| Crystal | Space group | System | Theory | Remark | Result | measured |
|---|---|---|---|---|---|---|
| orthorhombic ZrFeIr | Imma, orthorhombic | - | r2SCAN | - | heat of formation -0.63 eV/atom | - |
| monoclinic Ba<sub>6</sub>Sc<sub>2</sub>Al<sub>4</sub>O<sub>15</sub> | P2/c, monoclinic | - | DD-RSH-CAM with spin-orbit coupling | - | calculated bandgap difference (lowest direct − fundamental, DD-RSH-CAM) 0.00 eV | - |
| rhombohedral Dy<sub>3</sub>CrO<sub>6</sub>(21-34) surface | R-3, rhombohedral | - | HSE06, as a correction to r2SCAN | 4f levels left out | HSE06 electron affinity 0.58 eV; ionisation potential at the HSE06 level 5.38 eV | - |
| monoclinic Y<sub>7</sub>GaTa<sub>24</sub>N<sub>48</sub> | Cm, monoclinic | - | r2SCANh | - | total magnetic moment per atom 0.00 Bohr magnetons per atom | - |
| orthorhombic Zr<sub>31</sub>InGa<sub>16</sub> | Fmm2, orthorhombic | - | r2SCAN | - | heat of formation -0.53 eV/atom | - |
| rhombohedral Mg<sub>5</sub>SeS<sub>4</sub> | R-3m, rhombohedral | - | r2SCAN, without spin-orbit coupling, over all directions | - | electron band mass 0.35 m₀ | - |
| orthorhombic Ba<sub>4</sub>AlSi<sub>3</sub> | Pmm2, orthorhombic | H interstitial defect (H<sub>i</sub>) | r2SCAN | - | H binding energy (one added atom) 0.75 eV; relaxation volume of one H interstitial 3.5 Å³; total magnetic moment of the cell with one extra H atom relative to the pristine cell -1.89 μ_B | - |
| orthorhombic ScNiP | Pnma, orthorhombic | interstitial Ni (Ni<sub>i</sub>) | r2SCAN | with the framework broken | Ni binding energy (one added atom) -2.64 eV | - |
| monoclinic Fe<sub>2</sub>CoAl<sub>4</sub> | C2/m, monoclinic | - | r2SCAN | - | compression modulus 122 GPa | - |
| L12 Pt<sub>3</sub>Zn | - | - | r2SCANh | - | volume per atom 14.7 Å³/atom | volume 14.75 Å³/atom (diffraction) |
| monoclinic TiNb<sub>2</sub> | C2/m, monoclinic | single silver impurity atom | r2SCAN | - | Ag solution enthalpy 0.12 eV; heat of solution of silver at its solubility limit 0.25 eV; Ag impurity relaxation volume Ω<sub>rel</sub> -2.3 Å³ | - |
| monoclinic Ti<sub>4</sub>WC<sub>5</sub> | C2/m, monoclinic | - | r2SCAN | 100% if the elements aren't told apart | dominant facet family's share of the equilibrium crystal shape (ECS) area 67 % | - |
| hexagonal BaNi<sub>3</sub>Si<sub>2</sub>(0001) surface | P6<sub>3</sub>/mmc, hexagonal | no spin | r2SCAN | - | γ<sub>surf</sub> 0.97 J/m² | - |
| orthorhombic Y<sub>3</sub>Pt<sub>4</sub>Si<sub>4</sub>(1 1 4) surface | Immm, orthorhombic | - | r2SCAN | - | γ<sub>surf</sub> 1.27 J/m² | - |
| β-Y<sub>2</sub>Si<sub>2</sub>O<sub>7</sub>(1 3 2) surface | - | - | r2SCAN | - | γ<sub>surf</sub> 1.25 J/m² | - |
| Ga7Te10 | R32 | interstitial Cd | the study of a defect (r2SCAN+rVV10, against HSE06's band edges) | - | formation energy of the defect with the Fermi level at mid-gap, under growth conditions that favour it 1.11 eV; interstitial formation energy at mid-gap (elemental reference) 0.18 eV | - |
| half-Heusler YAuSn | F-43m | - | HSE06 | - | calculated E<sub>g</sub> (direct) 1.45 eV; calculated E<sub>gap</sub> with SO coupling 0.00 eV | - |
| monoclinic LiN<sub>3</sub> | C2/m, monoclinic | - | r2SCAN+rVV10, without spin-orbit coupling, over all directions | - | electron band mass 1.39 m₀ | - |
| Sr2MgWO6 | I4/m | (110) surface | r2SCAN | on (110), with the saddle 1.10 eV below the gas | DFT-r2SCAN reaction barrier for H<sub>2</sub>O dissociation starting from the free molecule and clean surface 0.00 eV | - |
| Y2BeC2 | I4/mmm | (103) surface | r2SCAN+rVV10 | - | workfunction 3.67 eV | - |
| Sr2MnGe2OS6 | P-421m | - | r2SCAN | - | largest site-resolved magnetic moment 4.18 μ_B; μ_0M_s 0.00 T; lowest energy among non-FM spin configurations, referenced to FM -12 meV per magnetic atom | - |
| chalcopyrite BeSiAs<sub>2</sub> | - | - | G₀W₀@r2SCAN | - | calculated fundamental band gap from G₀W₀ 1.92 eV | - |
| tetragonal Pb<sub>4</sub>Sn<sub>11</sub>WTe<sub>16</sub>(0 1 0) surface | I4/mmm, tetragonal | - | r2SCAN+rVV10 | - | γ<sub>surf</sub> 0.35 J/m² | - |
| orthorhombic YTaN<sub>2</sub> | Pnma, orthorhombic | single silicon impurity atom | r2SCAN | - | ΔH<sub>sol</sub>(Si on N site) 2.60 eV; heat of solution of silicon on the nitrogen sublattice at the solubility limit 3.49 eV; relaxation volume of Si on the N site 12.9 Å³ | - |